DFT results

According to DFT-r2SCAN, Sr4Cu3Ga in Pmm2 has a N(E_F) of 0.73 per eV per atom.

At the DFT-r2SCAN level, Bi12O16F5 in P-1 shows an electron DOS effective mass of 4.8 m_e, an effective DOS N_c (T = 300 K) of 2.6e+20 cm^-3, a gap to the next-higher conduction band in the same spin channel of 0.03 eV, an energy offset to the CBM of the other spin channel of 1.58 eV, an effective mass of holes of 21 m_e and a valence-band density-of-states effective mass of 6.7 m_e.

At the DFT-r2SCAN level, FeOSeSr in Pnma shows a Fe–O nearest-neighbor distance of 1.89 Å, a Sr–O nearest-neighbor distance of 2.47 Å and a Fe–Se nearest-neighbor distance of 2.59 Å.

At the DFT-r2SCAN level, As₄Cu₂Sr₃ in C2/m shows a Cu 3d PDOS per atom integrated over occupied states of 9.8, a centroid of the occupied Cu 3d PDOS (E_F = 0) of -3.38 eV, an As 4s PDOS per atom integrated over occupied states of 1.7, a centroid of the occupied As 4s PDOS (E_F = 0) of -11.06 eV, an As 4p PDOS per atom integrated over occupied states of 4.3 and a centroid of the occupied As 4p PDOS (E_F = 0) of -3.00 eV.

At the r²SCAN+rVV10 level, C₃H₅F₆FeN₄O₃P in P1̄ shows a F 2p PDOS per atom integrated over occupied states of 5.6 and a mean energy of the filled fluorine 2p states measured from the valence band edge of -3.97 eV.

According to DFT-r2SCAN, Au5Sn4Sb in R-3m has an Au–Sn nearest-neighbor distance of 2.84 Å and an Au–Sb nearest-neighbor distance of 2.85 Å.

At the r²SCAN+rVV10 level, K₂S₆TiY₂ in C2/m shows a hole effective mass along b of 0.43 m_e, an effective hole mass parallel to a of 0.67 m_e and an effective mass of holes along c* of 13 m_e.

According to DFT-r2SCAN, Y3Ti3Rh9Si2 in P-62m has a Si 3p PDOS per atom integrated over occupied states of 2.7 and a centroid of the occupied Si 3p PDOS (E_F = 0) of -4.57 eV.

According to DFT-r2SCAN, La3Fe2Al3 in C2/m has a modulus of rigidity of 26.3 GPa, a Young's modulus (Y) of 67.9 GPa, a Poisson's ratio (μ) of 0.29, a theoretical density of 5.38 g/cc, a B of 52.0 GPa and a universal anisotropic index of 4.2.

At the r²SCAN+U level, Co₂O₉Sr₃Ti in C2 shows a maximum ρλ over the transport axes of 208 ×10⁻¹⁶ Ω m² and a transport spin polarization P_t of 78 %.

According to r²SCAN+rVV10, scandium iodide in R3̄ has a bulk/shear modulus ratio of 1.50, a longitudinal speed of sound of 2.42 km s⁻¹, a transverse sound velocity of 1.44 km s⁻¹, a Debye velocity of 1.59 km s⁻¹, a Θ_D of 141 K and a glass limit of κ_lat of 0.26 W/(m·K).

According to DFT-r2SCAN, CaF2-type platinum dialuminide has a ΔH_f of -1.0 eV atom⁻¹. When it is measured, the formation enthalpy is -252 kJ/mol (quoted from the de Boer and Pretorius compilations).

At the r²SCAN+rVV10 level, Ag2HgSnSe2S2 in C2 shows a zz component of the S electric-field-gradient tensor in its principal axis system of 10.7 ×10²¹ V/m², an electric field gradient asymmetry η at the sulfur nucleus of 0.68, an abs(C_Q) for S of 18.0 MHz and a highest ν_NQR(S) of 9.66 MHz.

According to DFT-r2SCAN, YSAG (yttrium scandium aluminum garnet) has an Y 4d PDOS per atom integrated over occupied states of 1.1, a mean energy of the filled yttrium 4d states measured from the valence band edge of -2.36 eV, a Sc 3d PDOS per atom integrated over occupied states of 1.2, a mean energy of the filled scandium 3d states measured from the valence band edge of -2.33 eV, an Al 3p PDOS per atom integrated over occupied states of 0.7 and a mean energy of the filled aluminum 3p states measured from the valence band edge of -2.90 eV.

According to DFT-r2SCAN, Ba₄OPd in Cmcm has a Ba 5p PDOS per atom integrated over occupied states of 5.9, a centroid of the occupied Ba 5p PDOS (E_F = 0) of -14.22 eV, a Pd 4d PDOS per atom integrated over occupied states of 9.7, a centroid of the occupied Pd 4d PDOS (E_F = 0) of -2.56 eV, an O 2p PDOS per atom integrated over occupied states of 5.3 and a centroid of the occupied O 2p PDOS (E_F = 0) of -3.76 eV.

According to r²SCAN+rVV10, C₂₄H₄₀CoN₂Si₂ in P1̄ has a zz component of the N electric-field-gradient tensor in its principal axis system of -10.9 ×10²¹ V/m², an electric field gradient asymmetry η at the nitrogen nucleus of 0.01, an abs(C_Q) for N of 5.37 MHz, a highest ν_NQR(N) of 4.04 MHz, a zz component of the Co electric-field-gradient tensor in its principal axis system of -13.6 ×10²¹ V/m² and an electric field gradient asymmetry η at the cobalt nucleus of 0.75.

At the r²SCAN+rVV10 level, C₁₈H₂₂MgO₁₄ in P1̄ shows a convex hull distance ΔE_hull of 151 meV per atom, a cohesive energy E_c of 4.91 eV atom⁻¹ and a theoretical density of 1.69 g/cc.

According to DFT-HSE06, CsErS₄Si in P2₁2₁2₁ (remark: 4f levels left out) has a calculated bandgap of 4.0 eV.

At the DFT-HSE06 level, Ba2HoInS5 in Cmc21 (remark: 4f levels left out) shows a calculated smallest direct gap of 2.73 eV.

At the DFT-r2SCAN level, Sc4Os7Ge6 in Im-3m shows a B_0 of 200 GPa.

According to r²SCAN+rVV10, CdCsS₃Y in Cmcm has a calculated bandgap of 3.1 eV.

According to r²SCAN+U, BaCeI₄ in C2/c has a net magnetization of 0.0 Bohr magnetons per atom.

At the DFT-r2SCAN level, CrFeGaTi in F4̄3m shows a mean Bader atomic volume of titanium of 10.1 Å³, a mean Bader atomic volume of chromium of 12.8 Å³, a mean Bader atomic volume of iron of 14.9 Å³ and a mean Bader atomic volume of gallium of 14.9 Å³.

According to DFT-r2SCAN, HgLiO₄P in I4̄ has a P–O nearest-neighbor distance of 1.55 Å, a Li–O nearest-neighbor distance of 1.96 Å and a Hg–O nearest-neighbor distance of 2.26 Å.